Computed values

r2SCAN+rVV10 run on orthorhombic CsHgSe₃Tb in Cmcm finished: Hg quadrupolar coupling magnitude = 173 MHz, frequency of the uppermost Hg NQR line = 87.8 MHz
r2SCAN+rVV10 run on Pm-3m TmIn3(100) on I41md NbAs(001) (remark: the work of separation and contact potential missed their lab checks) finished: work of separation = 1.54 J/m2, interfacial contact potential = -0.77 eV
r2SCAN meta-GGA run on trigonal CoO₆OsSr in P312, 189Os Mössbauer spectrum finished: eQV_zz(Os) = -13.46 mm/s, electric field gradient Vzz at Os = -18.9 ×10²¹ V/m², quadrupole asymmetry parameter for osmium = 0.06
r2SCAN+rVV10 run on P43212 Y2Ge2O7(100) on C2/c Y2SiO5(10-1) finished: potential step due to the interface dipole = 0.03 eV
r2SCAN meta-GGA run on orthorhombic IrMo₂Rh in Pmm2 finished: electric field gradient Vzz at Ir = -3.56 ×10²¹ V/m², quadrupole asymmetry parameter for iridium = 0.66, Ir quadrupolar coupling magnitude = 70.2 MHz, frequency of the uppermost Ir NQR line = 37.6 MHz
r2SCAN + spin-orbit coupling run on orthorhombic GaMn₃V₄ in Pmmm finished: MAE per unit volume = 0.0004 MJ/m³, MAE = 0.00 meV per magnetic atom
OFR2 run on α-GeTe in R3m finished: K0 = 39 GPa [measured: bulk modulus 36.7 GPa (resonant ultrasound spectroscopy at room temperature)]
r2SCAN+rVV10 run on monoclinic ordered Rb₀.₅K₁.₅AuBi in Pm finished: electric field gradient Vzz at Au = -43.2 ×10²¹ V/m², quadrupole asymmetry parameter for gold = 0.01
r2SCAN meta-GGA run on monoclinic Ir₂NbRh₆ in C2/m finished: Ir quadrupolar coupling magnitude = 49.1 MHz, frequency of the uppermost Ir NQR line = 24.9 MHz
r2SCAN + spin-orbit coupling run on trigonal FeI₆Rh in P3̄1m finished: Fe orbital moment for magnetization along the c axis = 0.177 μ_B, I orbital moment for magnetization along the c axis = 0.017 μ_B, orbital magnetic moment of iron with spins along [210] = 0.089 μ_B, orbital magnetic moment of iodine with spins along [210] = 0.019 μ_B
PBE0 run on rhombohedral lanthanum aluminum oxide in R3̄c, (Hᵢ + V(O)) complex (remark: the atom fills the vacancy) finished: transition level ε(3+/+) measured from the VBM = 2.19 eV
r2SCAN+U+rVV10 run on triclinic CuF₁₂Os₂ in P1̄ finished: electric field gradient Vzz at Cu = 25.0 ×10²¹ V/m², electric field gradient Vzz at Os = -8.30 ×10²¹ V/m², quadrupole asymmetry parameter for osmium = 0.79
r2SCAN meta-GGA run on Na3IrO4 in Cmmm finished: electric field gradient Vzz at Ir = -17.5 ×10²¹ V/m², quadrupole asymmetry parameter for iridium = 0.40, Ir quadrupolar coupling magnitude = 345 MHz, frequency of the uppermost Ir NQR line = 177 MHz
r2SCAN + spin-orbit coupling run on rhombohedral CoIr₃Y₂ in R3̄m finished: MAE per unit volume = 3.09 MJ/m³, MAE = 2.0 meV per magnetic atom
r2SCAN meta-GGA run on monoclinic CdO₃Zn₂ in Cc finished: Cd a-axis RMS displacement at 298 K = 0.106 angstrom, root-mean-square displacement of cadmium atoms along b at 298 K = 0.102 angstrom, u_rms of Cd along c at 298 K = 0.110 angstrom, Zn a-axis RMS displacement at 298 K = 0.094 angstrom, root-mean-square displacement of zinc atoms along b at 298 K = 0.092 angstrom, u_rms of Zn along c at 298 K = 0.094 angstrom
r2SCAN + spin-orbit coupling run on tetragonal Ca₂FeNZn in P4/mmm finished: MAE per unit volume = 0.52 MJ/m³, MAE = 0.30 meV per magnetic atom